First-principles data

| Formula | Space group | System | expt. | Method | Remark | Result |
|---|---|---|---|---|---|---|
| V15Rh | Pm-3m | neutral V vacancy (site 3 of 4), 32-atom cell | - | r²SCAN | - | average outward relaxation of the first-neighbor shell around the defect -0.136 Å; largest atomic shift in the host crystal 0.137 Å |
| monoclinic Cu2HgSiSe2Te2 | C2, #5 | bromine on the tellurium site, 1 in 8 | - | r²SCAN | doubtful | substitution energy E_sub 0.2 eV |
| orthorhombic ZnVO3 | Cmcm, #63 | - | - | GGA-PBEsol | - | Hill shear modulus 28.03 GPa; modulus of elasticity (Hill average) 78.48 GPa; highest phonon frequency at q = 0 for the cell used in the calculation 980.4 cm^-1; largest local magnetic moment (spin contribution) 0.994 Bohr magnetons; Poisson's ratio (Hill) 0.400; isotropic aggregate V_P 6.542 km s⁻¹ |
| tetragonal Ti2WSi2 | P4/mbm, #127 | - | - | HSE03 | - | K_0 198 GPa |
| monoclinic CdI3 | C2, #5 | bromine on the iodine site (site 2 of 4), 1 in 36 | - | r²SCAN | - | calculated width of the largest electronic gap close to E_F 1.954 eV; calculated E_LUMO − E_HOMO 1.954 eV |
| monoclinic Ge2SSe | P2_1/c, #14 | two-dimensional crystal, 2 layers | Ge2SSe (alloy, Pnma): ionisation energy 5.6 eV (XPS) | rev-vdW-DF2 | - | ionisation energy 5.0 eV |
| WRh5 | P-62m | - | - | GGA-PBEsol | - | elastic stiffness c33 573.9 GPa; elastic stiffness c44 115.3 GPa; Poisson's ratio (Hill) 0.303; isotropic aggregate V_P 5.964 km s⁻¹; transverse sound velocity v_t of the polycrystalline aggregate 3.172 km s⁻¹; Debye temperature from elastic constants 440.3 K |
| MgZnO2 | I-42d | under +0.75% of biaxial strain in the (001) plane | MgZnO2 (alloy, P63mc): band gap 4.5 eV (film) | LDA | - | calculated width of the largest electronic gap close to E_F 1.941 eV; calculated E_LUMO − E_HOMO 1.941 eV |